Computed values

[r2SCAN] monoclinic Na5(N3)Cl4 (C2/m): calculated minimum direct band gap = 5.18 eV
[HSE06] triclinic As4XeKrO6 (P1): calculated minimum direct band gap = 5.67 eV
[HSE06] rhombohedral BaSrTe2 (R-3m): calculated minimum direct band gap = 2.93 eV
[r2SCAN+rVV10] orthorhombic AcAlN2 (Cmce): calculated minimum direct band gap = 2.19 eV
[HSE06] monoclinic Na2SnS3 (C2/m): calculated minimum direct band gap = 2.71 eV
[HSE06] tetragonal BaHfN2 (P4/nmm): calculated minimum direct band gap = 2.28 eV; vs lab value: smallest direct gap = 2.18 eV (298 K, diffuse reflectance)
[HSE06] tetragonal SrIF (P4/nmm): calculated minimum direct band gap = 5.46 eV
[HSE06] rhombohedral Th3N4 (R-3m): calculated minimum direct band gap = 2.86 eV
[HSE06] double perovskite Ba2MgTeO6: calculated minimum direct band gap = 3.94 eV
[HSE06] trigonal Mg2CdF6 (P-31m): calculated minimum direct band gap = 7.68 eV
[HSE06] cubic BeAlB (F-43m): calculated minimum direct band gap = 2.94 eV
[HSE06] trigonal Li3GaO3 (P-31m): calculated minimum direct band gap = 5.28 eV
[HSE06] trigonal Tl2WO4 (P-3m1): calculated minimum direct band gap = 4.24 eV
[HSE06] tetragonal YOF: calculated minimum direct band gap = 6.89 eV; vs lab value: YOF (R-3m): band gap = 7.2 eV (powder)
[HSE06] rhombohedral AcWN3 (R3c): calculated minimum direct band gap = 1.91 eV
[r2SCAN+rVV10] Ca2CdN2 (I4/mmm): calculated minimum direct band gap = 1.07 eV
[r2SCAN+rVV10] Na3TaBr2F6 (P-1): calculated minimum direct band gap = 3.74 eV
[HSE06] trigonal Na2TiTeO6 (P-31c): calculated minimum direct band gap = 4.21 eV
[HSE06] tetragonal AgTaF6 (P42/mcm): calculated minimum direct band gap = 5.56 eV
[r2SCAN] rhombohedral Ba2CuAs (R-3m): calculated minimum direct band gap = 0.88 eV
[r2SCAN+rVV10] orthorhombic CsPaO3 (Cmcm): calculated minimum direct band gap = 3.32 eV
[r2SCAN] triclinic Bi3Rh3W5O24 (P1): calculated minimum direct band gap = 1.33 eV
[HSE06] tetragonal SrHI (P4/nmm): calculated minimum direct band gap = 4.12 eV
[r2SCAN+rVV10] tetragonal ZnAl2Se2S2 (P-4m2): calculated minimum direct band gap = 2.40 eV